crystal	symmetry	system	method	remark	result	experiment
RbKCO3	P21/c	(001) surface	r2SCAN	perhaps lowered by a distortion	surface energy σ 0.30 J m⁻²	-
La2GaN3	C2/c	-	HSE06	-	computed minimum direct band gap 2.77 eV; computed band gap in the presence of spin-orbit coupling 2.62 eV	-
CuAs2O6	C2/m	(021) surface	r2SCAN+U+rVV10	-	surface energy σ 1.08 J m⁻²	-
NdHfSbO6	P312	-	r2SCAN	-	energy to create one oxygen vacancy on a crystal facet 2.86 eV	-
Sc3Zn	Pm-3m	-	r2SCAN	-	mass density 3.92 g/cm³; decomposition energy (negative if stable) 123 meV per atom; atomisation energy per atom 3.49 eV per atom; D(EF) 1.31 per eV per atom	-
PrPt5	P6/mmm	-	r2SCAN	4f moments left out	net spin moment 0.00 μB per atom	-
Sr23Ca8GaO32	P4/mmm	-	r2SCAN0	-	cell volume per atom 16.0 Å^3/atom	-
Hg8Bi	I4/mmm	(100) surface	r2SCAN	perhaps lowered by a distortion	surface energy σ 0.27 J m⁻²	-
tetragonal CsPb2Cl5	I4/mcm	(102) surface	r2SCAN+rVV10	-	surface energy σ 0.29 J m⁻²	-
SrNdAlO4	I4mm	(110) surface	r2SCAN+rVV10	4f levels left out	electron affinity at the semilocal level 2.53 eV; ionization potential (semilocal DFT) 6.23 eV	-
Cu9Ag	C2/m	-	r2SCAN	-	ΔEf 0.05 eV per atom	-
Ba6SnNb4O18	R-3m	-	r2SCAN+rVV10	-	net spin moment 0.00 μB per atom	-
MgCd4Te5	I-4	-	r2SCAN	-	mass density 5.29 g/cm³; decomposition energy (negative if stable) 1 meV per atom; atomisation energy per atom 2.40 eV per atom	-
Sc2VC2	C2/c	-	r2SCAN	-	γ (most stable face and termination, C-rich limit) 1.58 J m⁻²; work function of the most stable termination of the lowest-energy surface in the C-rich limit 3.27 eV	-
Zr2TlC	P63/mmc	-	r2SCAN	-	mass density 8.93 g/cm³; atomisation energy per atom 6.02 eV per atom; D(EF) 0.278 per eV per atom	density = 9.17 g/cm³ (M2AX (211 MAX phase), theoretical density from lattice parameters)
V12Ga3Ge	Pmmm	(112) surface	r2SCAN	-	surface energy σ 2.32 J m⁻²	-
YRu2SiC	Cmcm	-	r2SCAN+rVV10	-	ΔEf -0.69 eV per atom	-
Ba24Sc23GaO60	Pm	-	r2SCAN	-	ΔEf -3.38 eV per atom	-
CuNbN2	R-3m	-	r2SCAN	-	ΔEf -0.58 eV per atom	-
AgGaCr4S8	F-43m	-	r2SCAN	with most of the surface rearranged	elongation ratio of the Wulff shape 1; flatness of the Wulff polyhedron 1; average surface energy of the equilibrium crystal shape 0.70 J m⁻²; nanoparticle formation energy (size 5 nm) -0.853 eV per atom; equilibrium morphology sphericity 0.937	-
monoclinic HfO2	P21/c	-	r2SCAN+rVV10	-	modulus of rigidity (G) 105 GPa; Young's modulus 266 GPa	shear modulus = 109.2 GPa (powder, sonic resonance at room temperature), Young's modulus = 240 GPa (monoclinic, 298 K)
(NH4)8Ge(TeBr6)3Br6	Pm-3m	start: r²SCAN	GW (G0W0@r2SCAN)	-	computed band gap 2.92 eV	-
TiBe4	I4/mmm	(100) surface	r2SCAN	-	workfunction 4.74 eV	-
Ba5Ga6O14	Cmc21	-	HSE06	-	computed band gap 4.56 eV	-